hybrid DFT (HSE06) gives orthorhombic lanthanum indate (#62) a theoretical band gap Eg of 4.31 eV.
DFT (r2SCAN) predicts that SrMg2Sb2 (P-3m1) has a theoretical band gap Eg of 1.36 eV.
GW (G₀W₀@r²SCAN) predicts that Na2H2P2O7·6H2O (#15) has a theoretical band gap Eg of 9.31 eV.
DFT (r2SCAN) predicts that TbCuGe (terbium copper germanide) (#186) (remark: 4f levels left out) has a theoretical band gap Eg of 0.00 eV.
hybrid DFT (HSE06) predicts that ordered Hf0.25Zr0.75O2 (#121) has a theoretical band gap Eg of 5.83 eV.
TASK gives Sr2CaUO6 (strontium calcium uranium oxide) (#14) a theoretical band gap Eg of 2.71 eV.
r²SCAN+rVV10 predicts that 2H-niobium diselenide (#194) has a theoretical band gap Eg of 0.00 eV. In experiments on NbSe2 (P63/mmc), the band gap is 0 eV (a metal, no gap).
hybrid DFT (HSE06) gives TeS2 (R-3m) a theoretical band gap Eg of 0.78 eV.
hybrid DFT (HSE06) gives disodium cyanamide (#12) a theoretical band gap Eg of 4.56 eV.
DFT (r2SCAN) gives intermetallic Fe3Pd5 (#65) a theoretical band gap Eg of 0.00 eV.
HSE06 with spin-orbit coupling gives RbAgHfTe3 (rubidium silver hafnium telluride) (#11) a theoretical band gap Eg of 0.58 eV.
hybrid DFT (HSE06) predicts that BaBiF5 (barium bismuth fluoride) (#14) has a theoretical band gap Eg of 6.52 eV.
hybrid DFT (HSE06) predicts that NaAlS2 (I-42d) has a theoretical band gap Eg of 4.77 eV.
r²SCAN+U gives Ba3FeSbO7 (#63) a theoretical band gap Eg of 2.53 eV.
hybrid DFT (HSE06) predicts that AuSiP (#160) has a theoretical band gap Eg of 1.39 eV.
DFT (r2SCAN) predicts that lithium niobite (LiNbO2) has a theoretical band gap Eg of 1.84 eV.
DFT (r2SCAN) predicts that La2MoO6 (lanthanum molybdenum oxide) (#19) has a theoretical band gap Eg of 2.90 eV. Measurements on La2MoO6 (I-42m) find a band gap of 3.65 eV (powder, absorption edge from reflection spectrum).
HSEsol predicts that intermetallic Na2AuBi2 (#12) has a theoretical band gap Eg of 0.00 eV.
hybrid DFT (HSE06) predicts that AsPO5 (#19) has a theoretical band gap Eg of 4.54 eV.
evGW0 gives GaAl3N4 (Pm) a theoretical band gap Eg of 5.73 eV. In the lab, Al0.75Ga0.25N (alloy, wurtzite, P63mc) shows a band gap of 5.25 eV (film, 300 K, deep-UV photoluminescence).
hybrid DFT (HSE06) predicts that andalusite (Al2SiO5) has a theoretical band gap Eg of 6.86 eV. As measured, it has a band gap of 9.2 eV (andalusite, 300 K, normal-incidence specular reflectance).
GW (G₀W₀@r²SCAN) predicts that Tl2HgGeTe4 (#121) has a theoretical band gap Eg of 0.55 eV.
DFT (r2SCAN) gives ErCoB (erbium cobalt boride) (#129) (remark: 4f levels left out) a theoretical band gap Eg of 0.00 eV.
r²SCAN+U+rVV10 gives SrV2O5 (Pmmn) a theoretical band gap Eg of 1.64 eV.
HSE06+D3 predicts that LiTlHPO3 (#5) has a theoretical band gap Eg of 5.12 eV.
DFT (r2SCAN) gives Ni2In-type rubidium sulfide a theoretical band gap Eg of 2.65 eV.
r²SCANh predicts that Cs2CuMnCl6 (cesium copper manganese chloride) (#12) has a theoretical band gap Eg of 1.31 eV.
DFT (r2SCAN) gives Pa3Ge (Pm-3m) a theoretical band gap Eg of 0.00 eV.
hybrid DFT (HSE06) gives Ba2La2CoTe2O12 (R-3) a theoretical band gap Eg of 3.94 eV.
GW (G₀W₀@r²SCAN) gives InSiS3 (#148) a theoretical band gap Eg of 2.91 eV.
hybrid DFT (HSE06) predicts that CaFe2O4-type calcium gallate has a theoretical band gap Eg of 5.08 eV.
hybrid DFT (HSE06) gives ordered MgSe0.8S0.2 (#71) a theoretical band gap Eg of 2.69 eV.